La4O in Pm-3m, (110) in-plane biaxial strain of -1.6%; DFT-r2SCAN; lowest Γ-point phonon frequency excluding acoustic modes (imaginary reported as negative): 67.04 cm^-1
IrN2 in Pnnm; SevenNet-l3i5 (machine-learned potential); lowest Γ-point phonon frequency excluding acoustic modes (imaginary reported as negative): 111.2 cm^-1
Ru2AuAl3 in Cmmm; DFT-HSE06 (remark: without LO-TO splitting); highest-frequency Γ mode without LO–TO splitting: 352 cm^-1
Mg4PdAg in P4/mmm; DFT-r2SCAN; formation energy: -0.33 eV per atom
NiAs-type SnCu in P6_3/mmc, (10-10) in-plane biaxial strain of -2.4%; LAK; DOS near EF (about ±0.2 eV): 0.298 states/eV per atom; ⟨vF⟩: 11.91 10⁵ m/s
TaIr in P4/mmm; DFT (LDA); lowest Γ-point phonon frequency excluding acoustic modes (imaginary reported as negative): 130.2 cm^-1
perovskite KZnF3; mBJ; calculated Eg: 6.81 eV
Bi2STeCl2 in P3m1; PET-MAD-S 1.6+D3(BJ) (machine-learned potential) (remark: without LO-TO splitting); highest-frequency Γ mode without LO–TO splitting: 253 cm^-1
Cd3Mn3S2Se4 in P-3m1; DFT-HSE06 (remark: not the ground state); largest local magnetic moment (spin contribution): 4.698 μ_B
Ta2CSb in P6_3/mmc; mBEEF; average volume per atom: 15.3 Å3/atom
Cs2Li2PtO4 in C2/m; DFT-HSE06; calculated smallest direct gap: 2.622 eV
ZrMn2O6 in P-31m; r²SCAN+rVV10 (remark: not the ground state); magnetic moment: 0.67 μB per atom
CaSnO3 in R-3, uniaxially strained by -3% along [11-20]; DFT-PBEsol (remark: without LO-TO splitting); highest-frequency Γ mode without LO–TO splitting: 610 cm^-1
ScInY2N4 in Cm; DFT-PBEsol; lowest Γ-point phonon frequency excluding acoustic modes (imaginary reported as negative): 106.8 cm^-1
Rh2Fe3 in I4/mmm; r²SCAN+rVV10; magnetic moment: 2.30 μB per atom; vs experiment: Fe0.6Rh0.4 (alloy): saturation moment per atom = 2.26 μB (0 K)
W2Ti2GeSi7 in P4mm; DFT-PBEsol; formation energy: -0.44 eV per atom
ordered CdS0.8Se0.2 in Imm2; DFT-PBEsol; average volume per atom: 25.3 Å3/atom
CdZn3Se3Te in Cm; DFT-PBEsol; formation energy: -0.53 eV per atom
MnCoNi10 in C2/m; DFT-r2SCAN; length of lattice vector a: 7.018 Å; b-axis length: 7.020 Å; cell length c: 5.526 Å; D_calc: 9.017 g/cc; mean nearest-neighbor separation: 2.453 Å; lattice angle β of the conventional cell: 108.5 deg
CrHfAs2 in P-3m1, +2% biaxial strain in (0001), no Poisson relaxation; DFT-HSE06; DOS near EF (about ±0.4 eV): 0.362 states/eV per atom; largest local magnetic moment (spin contribution): 3.486 μ_B; strain-induced change in total energy: 10.55 meV per atom; mean in-plane normal stress in the tension-positive convention: 4.338 GPa
InGeGaTe3 in P3m1; DFT (LDA); average volume per atom: 26.2 Å3/atom
Cd4Zn3S5Te2 in R3m, -0.5% biaxial strain in the (0001) plane; PET-OMat-S+D3(BJ) (machine-learned potential); lowest Γ-point phonon frequency excluding acoustic modes (imaginary reported as negative): 16.02 cm^-1
Mg4Sc4CoNi in Cmmm; DFT-HSE06; calculated Eg: 0.00 eV
Pt2AgAu5 in I4/mmm, -3% uniaxial strain along [110]; DFT-HSE06; average volume per atom: 16.8 Å3/atom
Ba2AuP in Fm-3m; B1WC; calculated smallest direct gap: 1.450 eV
V2Pt3Pd in Pmm2; SevenNet-0 (machine-learned potential); formation energy: -0.48 eV per atom
CaHgCl2 in R-3m; DFT-PBEsol; directional harmonic mean hole mass ⟨1/mh*⟩⁻¹: 1.278 m0; shear modulus (VRH average): 4.54 GPa; isotropic Young's modulus in the Voigt–Reuss–Hill (VRH) scheme: 11.55 GPa; elastic modulus C11: 28.17 GPa; elastic modulus C12: 6.69 GPa
InGa2Se2 in R3m; DFT-r2SCAN; lowest Γ-point phonon frequency excluding acoustic modes (imaginary reported as negative): 62.30 cm^-1
Pb5S4Te in I-4m2; DFT-HSE06; average volume per atom: 38.1 Å3/atom
BaMgO2 in P4/nmm; DFT-r2SCAN; lowest Γ-point phonon frequency excluding acoustic modes (imaginary reported as negative): 81.80 cm^-1; average ε∞: 3.693; static refractive index n(0) averaged over directions: 1.922; birefringence Δn (ne − no): 0.050
Ni3InSn2 in P6/mmm, +3% biaxial strain in (0001), no Poisson relaxation; DFT-r2SCAN; DOS near EF (about ±0.2 eV): 0.375 states/eV per atom; strain-induced change in total energy: 25.57 meV per atom; mean in-plane normal stress in the tension-positive convention: 7.336 GPa
NiAs-type AlAs in P63/mmc, -1% uniaxial strain along [0001]; DFT-PBEsol; average volume per atom: 18.0 Å3/atom; vs experiment: unstrained AlAs (F-43m): volume = 22.67 Å³/atom (diffraction)